First-principles data

1. KC3O4N3 (C2/m): HSE06 computed direct gap E_g^dir 1.91 eV
2. V2Sc2O7 (C2/m, no. 12): r2SCAN+U computed direct gap E_g^dir 0.94 eV
3. MgCd3S4 (P-43m): HSE06 computed direct gap E_g^dir 2.70 eV, computed SOC-corrected band gap 2.67 eV
4. Ag2K2GeSe4 (Fddd, no. 70): HSE06 computed direct gap E_g^dir 2.10 eV
5. beta-Mo2ZrO8: HSEsol computed direct gap E_g^dir 4.57 eV, density 4.88 g/cm3, energy relative to competing phases -7 meV/atom [experiment: density 4.771 g/cm³ (monoclinic, powder, X-ray density, X-ray diffraction)]
6. Cd2HgS3 (Cc, no. 9): HSE06 computed direct gap E_g^dir 1.49 eV
7. BaCs6Br8 (R-3, no. 148): HSE06 computed direct gap E_g^dir 5.40 eV, computed SOC-corrected band gap 5.19 eV
8. Bi2O2Se (I4/mmm, no. 139): HSE06 computed direct gap E_g^dir 2.14 eV
9. GaCuTeS (I2_12_12_1, no. 24): HSE06 computed direct gap E_g^dir 1.32 eV, computed SOC-corrected band gap 1.18 eV
10. HgMgTe2 (I-42d, no. 122): HSE06 computed direct gap E_g^dir 1.63 eV, computed SOC-corrected band gap 1.35 eV
11. PbLiI3 (R-3, no. 148): HSE06 computed direct gap E_g^dir 3.61 eV
12. Ruddlesden-Popper Sr3Fe2O6 (I4/mmm): HSE06 computed direct gap E_g^dir 3.58 eV
13. KRb3O2 (C2/m, no. 12): HSE06 computed direct gap E_g^dir 2.91 eV, computed SOC-corrected band gap 2.76 eV
14. Mg4TeSe2S (Pmn2_1, no. 31): HSE06 computed direct gap E_g^dir 3.60 eV, density 3.19 g/cm3, energy relative to competing phases 16 meV/atom
15. ZnCd4O5 (R3m, no. 160): HSEsol computed direct gap E_g^dir 0.99 eV, computed SOC-corrected band gap 0.97 eV, density 6.63 g/cm3, energy relative to competing phases 90 meV/atom [experiment: Cd0.8Zn0.2O (alloy, Fm-3m): optical gap 2.52 eV (film, Optical gap)]
16. HfCuLiSe3 (Pnma, no. 62): HSE06 computed direct gap E_g^dir 1.15 eV, computed SOC-corrected band gap 1.13 eV